With r2SCAN, we obtain for BaYRe<sub>4</sub>P<sub>4</sub> (space group P4/mmm, no. 123) (under an applied pressure of 3 GPa) a density of states within about 0.2 eV of the Fermi level of 0.496 states/eV per atom, a shear modulus (Hill average) of 56.22 GPa, a Young's modulus (Hill average) of 147.5 GPa, an elastic constant C11 of 295.1 GPa, an elastic constant C12 of 72.86 GPa and an elastic constant C13 of 83.10 GPa.

With r2SCAN, we obtain for UNi<sub>4</sub>Zn (space group F-43m, no. 216) (biaxially strained by +1.6% in the (001) plane) a reflectance at 589 nm of 60.56 %, a refractive index at 589 nm of 3.811, an extinction coefficient at 589 nm of 3.938, a refractive index at 193 nm of 1.345 and an extinction coefficient at 193 nm of 2.484.

Calculations on Ba<sub>2</sub>TlVO<sub>6</sub> (space group R-3, no. 148) with r2SCAN (remark: doubtful: the cell is unstable against strain in DFT) yield a shear modulus (Hill average) of 69.28 GPa, a Young's modulus (Hill average) of 179.3 GPa, an elastic constant C11 of 237.7 GPa, an elastic constant C12 of 98.90 GPa, an elastic constant C13 of 98.41 GPa and an elastic constant C33 of 238.2 GPa.

Calculations on PtCoNi4 (space group Pmmm) with r2SCAN yield a formation energy of -0.04 eV/atom.

With r2SCAN, we obtain for Ti<sub>4</sub>MoCo (space group Cmmm, no. 65) a density of states within about 0.2 eV of the Fermi level of 1.335 states/eV per atom, a shear modulus (Hill average) of 53.63 GPa, a Young's modulus (Hill average) of 143.6 GPa, a Poisson's ratio (Hill average) of 0.339, a longitudinal speed of sound in a polycrystal of 5.896 km/s and a transverse speed of sound in a polycrystal of 2.913 km/s.

Calculations on RuCoIr6 (space group P4/mmm) with PET-OMat-S (machine-learned potential) yield a bulk modulus of 297 GPa.

Calculations on Ba<sub>2</sub>YZrO<sub>6</sub> (space group C2/m, no. 12) (biaxially strained by +2.25% in the (010) plane) with PBEsol yield a reflectance at 589 nm of 7.773 %, a refractive index at 589 nm of 1.771, an extinction coefficient at 589 nm of 0.056, a refractive index at 193 nm of 2.499 and an extinction coefficient at 193 nm of 1.164.

Calculations on Zr<sub>5</sub>Se<sub>4</sub> (space group I4/m, no. 87) with HISS yield a volume of 21.9 Å³/atom.

Calculations on Hf<sub>2</sub>NbSnS<sub>8</sub> (space group P2/m, no. 10) (-2% axial strain in the [001] direction) with r2SCAN+D3(BJ) yield a volume of 21.5 Å³/atom.

With r2SCAN, we obtain for CdZrSi<sub>2</sub>O<sub>7</sub> (space group C2, no. 5) (-4.5% axial strain in the [100] direction) an electron effective mass of 0.57 m_e.

In the lab, NbCo2Al (Fm-3m) shows an ordered moment of 0.67 μB (for Co). With PBEsol, we obtain for Heusler NbCo<sub>2</sub>Al (space group Fm-3m, no. 225) a density of states within about 0.2 eV of the Fermi level of 0.391 states/eV per atom, a mean Fermi velocity of 2.923 10⁵ m/s, a spin polarisation near the Fermi level of 40.05 % and a largest spin moment on one atom of 1.030 μB.

Calculations on TiSe<sub>5</sub> (space group Cmcm, no. 63) (biaxially strained by -1.2% in the (010) plane) with HSEsol yield a theoretical band gap of 0.00 eV.

Calculations on Sr2AgBi (space group P4/mmm) (started as P4/mmm (form 1)) with N12 yield an elastic constant C44 of 21.22 GPa.

With MACE-MPA-0 (machine-learned potential), we obtain for Fe<sub>7</sub>InCN (space group P4<sub>2</sub>/mmc, no. 131) a formation energy of 0.05 eV/atom.

With HSE06, we obtain for Ba<sub>4</sub>CuAuBi<sub>2</sub> (space group P4/mmm, no. 123) a volume of 36.5 Å³/atom.

Experimentally, CsZn4As3 (P4/mmm) has a = 4.179, c = 10.571 Å (200 K, diffraction). Calculations on CsZn4As3 (space group P4/mmm) with HSE06 yield a density of 5.424 g/cm³, a mean distance to the nearest neighbour of 2.685 Å, a lattice constant a of 4.202 Å, a lattice constant c of 10.73 Å and a mean distance from the Cs site to its 20 nearest neighbours of 4.068 Å.